{"formula": "Cd3ZnO4", "sg": "P-43m, #215", "case": "biaxially strained by +1% in the (110) plane", "xc": "hybrid DFT (HSE06)", "V/N [Å³ per atom]": 15.2}
{"formula": "cooperite (platinum(II) sulfide)", "case": "biaxially strained by -1.6% in the (110) plane", "xc": "DFT (LDA)", "theoretical minimum vertical band gap [eV]": 0.479, "experimental value": "unstrained PtS (P42/mmc): optical gap 0.8 eV (300 K, direct)"}
{"formula": "CsKSb2O4", "sg": "C2, #5", "xc": "B3PW91", "V/N [Å³ per atom]": 24.4}
{"formula": "TiPd2Sn", "sg": "P4/mmm, #123", "xc": "DFT (PBEsol)", "density of electronic states g(E) within roughly 0.2 eV on either side of the Fermi level [states/eV per atom]": 0.354, "⟨vF⟩ [10⁵ m/s]": 5.084, "VRH shear modulus G [GPa]": 36.87, "aggregate Young's modulus Y (VRH) [GPa]": 102.0, "c11 [GPa]": 185.5, "c12 [GPa]": 151.7}
{"formula": "NaCdI3", "sg": "C2/m", "xc": "SevenNet-0+D3(BJ) (machine-learned potential)", "bulk modulus B0 [GPa]": 17}
{"formula": "MgCuP", "sg": "F-43m, #216", "xc": "MACE-MPA-0+D3(BJ) (machine-learned potential)", "lowest zone-center optical phonon frequency (negative if imaginary) [cm-1]": 181.0}
{"formula": "ScY2Ga2N5", "sg": "R3m", "xc": "mBEEF", "CBM effective mass [m0]": 0.23}
{"formula": "Al3GaSb2Bi2", "sg": "Fmm2", "case": "-2% uniaxial strain along [010]", "xc": "hybrid DFT (HSE06)", "lowest zone-center optical phonon frequency (negative if imaginary) [cm-1]": 53.74}
{"formula": "BaMnPF", "sg": "P4/nmm, #129", "xc": "DFT (PBEsol)", "lowest zone-center optical phonon frequency (negative if imaginary) [cm-1]": 83.01}
{"formula": "IrCoNi2Si2", "sg": "P4mm", "xc": "DFT (PBEsol)", "c13 [GPa]": 183.4, "c33 [GPa]": 397.9, "c44 [GPa]": 66.58, "highest spin moment of any atom [μB]": 0.664, "ν_VRH": 0.371}
{"formula": "delafossite LaCuO2", "sg": "R-3m, #166", "case": "biaxially strained by -1.2% in the (0001) plane", "xc": "PET-OMAD-S (machine-learned potential)", "V/N [Å³ per atom]": 17.7, "experimental value": "unstrained LaCuO2 (R-3m): volume 18.10 Å³/atom (diffraction)"}
{"formula": "Rb2Ga2SiGe", "sg": "P-6m2, #187", "case": "biaxially strained by +1% in the (0001) plane", "xc": "DFT (LDA)", "V/N [Å³ per atom]": 28.4}
{"formula": "SrAgZnGa", "sg": "R3m, #160", "xc": "MACE-MPA-0 (machine-learned potential)", "VRH shear modulus G [GPa]": 19.53, "aggregate Young's modulus Y (VRH) [GPa]": 50.22, "c11 [GPa]": 79.13, "c12 [GPa]": 33.37, "c13 [GPa]": 18.84, "c33 [GPa]": 58.79}
{"formula": "Ga4Al3Sb4As3", "sg": "R3m, #160", "xc": "hybrid DFT (HSE06)", "CBM effective mass [m0]": 0.08}
{"formula": "RbTaN2", "sg": "R-3m, #166", "xc": "PBE0@PBE", "theoretical electronic band gap [eV]": 2.64, "experimental value": "RbTaN2 (Pbca): band gap 2.5 eV (powder, diffuse reflectance)"}
{"formula": "CsRbH2Po2", "sg": "Amm2", "xc": "HISS", "theoretical electronic band gap [eV]": 0.00}
{"formula": "SrZn2AlSi", "sg": "C2, #5", "xc": "OFR2", "V/N [Å³ per atom]": 19.2}
{"formula": "Mg2CdSe3", "sg": "Cmc2_1, #36", "xc": "PBEsol+D3(BJ)", "remark": "doubtful: it includes the strain energy of another functional's geometry", "ΔEf [eV/atom]": -0.93}
{"formula": "mercurous nitrite", "sg": "P2_1/c, #14", "case": "under 3 GPa pressure", "xc": "r²SCAN+D4", "theoretical minimum vertical band gap [eV]": 2.066}
{"formula": "Cu4Hg2SiGeS8", "sg": "Pm", "case": "+0.5% uniaxial strain along [100]", "xc": "DFT (PBEsol)", "lowest zone-center optical phonon frequency (negative if imaginary) [cm-1]": 33.35}
{"formula": "TiMo2Si2C5", "sg": "R3m", "xc": "DFT (PBEsol)", "ΔEf [eV/atom]": 0.10}
{"formula": "MgSc2Cd", "sg": "P4/mmm, #123", "xc": "hybrid DFT (HSE06)", "ΔEf [eV/atom]": -0.20}
{"formula": "Rb2Ca2SbBi", "sg": "P4mm", "xc": "PBEsol+D3(BJ)", "ΔEf [eV/atom]": -0.78}
{"formula": "Si5C3Ge2", "sg": "I-4m2, #119", "case": "biaxially strained by -1.6% in the (001) plane", "xc": "DFT (r2SCAN)", "lowest zone-center optical phonon frequency (negative if imaginary) [cm-1]": 84.82}
{"formula": "InPS2Se2", "sg": "C2, #5", "xc": "r²SCAN+D3(BJ)", "V/N [Å³ per atom]": 26.0}
{"formula": "CsTlBr2", "sg": "R-3m, #166", "xc": "DFT (PBEsol)", "remark": "doubtful", "hole eff. mass (directional harmonic avg.) [m0]": 1.264}
{"formula": "CdHgO2", "sg": "P6_3/mmc, #194", "xc": "DFT (r2SCAN)", "cell parameter a [Å]": 3.490, "c [Å]": 12.46, "ρ [g/cm3]": 8.721}
{"formula": "Pb4SSeTe2", "sg": "Pm, #6", "xc": "rVV10", "ΔEf [eV/atom]": -0.47}
{"formula": "aluminum arsenide", "case": "biaxially strained by +0.75% in the (110) plane", "xc": "DFT (r2SCAN)", "ΔE vs. the undeformed cell [meV atom⁻¹]": 1.293, "mean in-plane stress σ∥ (positive = tensile) [GPa]": 1.198}
{"formula": "Ta4Nb4CoRu", "sg": "Cmmm", "xc": "DFT (PBEsol)", "remark": "doubtful: it relaxed to a cell whose proportions differ from the given one's by over 8%", "magnetic moment per atom [Bohr magnetons per atom]": 0.04}
{"formula": "CsSiS3", "sg": "P-1, #2", "case": "+1.5% [100] uniaxial strain", "xc": "DFT (r2SCAN)", "ΔE vs. the undeformed cell [meV atom⁻¹]": 1.571, "σ_uniaxial (tensile > 0) [GPa]": 1.188}
{"formula": "NiRhSi4", "sg": "P4/mmm, #123", "xc": "RPA@r²SCAN", "enthalpy of mixing ΔH_mix from the Fm-3m end members NiSi2 and RhSi2 [meV atom⁻¹]": -39.71}